First-principles data

CdAu$_{2}$SiS$_{4}$ (I-42d, No. 122)
functional: r2SCANh
ε$_{inf}$: 4.41
frequency of the lowest Γ-point optical mode: 28 cm-1
highest phonon frequency at Γ with the non-analytical term correction: 540 cm-1

germanium oxide (I4/m, No. 87)
functional: B3LYP
ε$_{inf}$: 3.29
frequency of the lowest Γ-point optical mode: 137 cm-1
highest phonon frequency at Γ with the non-analytical term correction: 818 cm-1
lab value: GeO2 (P42/mnm): electronic permittivity = 4.1 (in the basal plane)

RbGdHf2O6 (Cmc21)
functional: HSE06, on the structure from r2SCAN
ε$_{inf}$: 3.96

V$_{7}$SbO$_{20}$ (P4/n, No. 85)
functional: r²SCAN
ε$_{inf}$: 5.87

Cu(BF$_{4}$)F (C2/m, No. 12)
functional: HSE06, on the structure from r2SCAN+U+rVV10
ε$_{inf}$: 1.93

CaMg$_{5}$Ta$_{2}$O$_{2}$N$_{6}$ (P1, No. 1)
functional: r²SCAN
ε$_{inf}$: 6.20
frequency of the lowest Γ-point optical mode: 21 cm-1
highest phonon frequency at Γ with the non-analytical term correction: 836 cm-1
average polar-mode frequency ⟨ω⟩: 23 cm-1

PtSe2 (R-3m)
functional: HSE06+D3
ε$_{inf}$: 14.36
frequency of the lowest Γ-point optical mode: 192 cm-1
highest phonon frequency at Γ with the non-analytical term correction: 246 cm-1

Tl$_{2}$CdTe$_{2}$ (Ibam, No. 72)
functional: r2SCANh
ε$_{inf}$: 9.52
frequency of the lowest Γ-point optical mode: 23 cm-1
highest phonon frequency at Γ with the non-analytical term correction: 151 cm-1